Crystal, Symmetry, Case, measured, Theory, Remark, Result
Li2Al, C2/m, -, -, DFT-PBEsol, -, volume 16.7 Å³/atom
ZrRuTe, F-43m, -, -, GW (G0W0 from PBEsol), -, theoretical band gap 1.18 eV
Nb2MoAu, "P4/mmm, #123", -, -, DFT-PBEsol, -, bulk modulus 210 GPa
Ba2AuN, "R-3m, #166", -, -, DFT-PBEsol, -, electron effective mass 0.20 m_e
Sn3S4Se2, "C2/m, #12", uniaxial strain ∥ [010]: -4.5%, -, PET-MAD-S 1.6+D3(BJ) (machine-learned potential), -, volume 23.6 Å³/atom
Sc4BS3, Cmmm, -, -, hybrid DFT (HSE06), -, volume 17.0 Å³/atom
SiTe, Cmc21, -1% biaxial strain in the (010) plane, -, rVV10, -, theoretical smallest direct gap 0.216 eV
CaInO2I, C2/m, -, -, r2SCAN+D3(BJ)-ATM, -, lowest optical phonon at the zone centre (negative if imaginary) 48.11 cm⁻¹; mean electronic relative permittivity 4.041; long-wavelength refractive index (mean over directions) 2.010
chalcopyrite AgInS2, "I-42d, #122", uniaxial strain ∥ [100]: +1%, -, HISS, -, lowest optical phonon at the zone centre (negative if imaginary) 42.04 cm⁻¹
FeB-type TiSi, -, -, "Young's modulus = 255 GPa (polycrystal, nanoindentation at 50 mN)", DFT-PBEsol, -, density of states within about 0.2 eV of the Fermi level 0.297 states/eV per atom; shear modulus (Hill average) 105.2 GPa; Young's modulus (Hill average) 257.6 GPa; Poisson's ratio (Hill average) 0.225; longitudinal speed of sound in a polycrystal 8.253 km/s; transverse speed of sound in a polycrystal 4.919 km/s
two-layer pseudowollastonite (CaSiO3), C2/c, -, -, DFT (r2SCAN), without LO-TO splitting, highest zone-center phonon 1172 cm-1
Hg8S6TeSe, Pm, -, -, PET-MAD-S 1.6 (machine-learned potential), -, shear modulus (Hill average) 12.99 GPa; Young's modulus (Hill average) 35.90 GPa; highest zone-centre vibration of the computed cell 268.1 cm⁻¹; energy of mixing from Hg4S3Se and Hg4S3Te in the Pmn21 structure 1.455 meV/atom; Poisson's ratio (Hill average) 0.382; longitudinal speed of sound in a polycrystal 3.008 km/s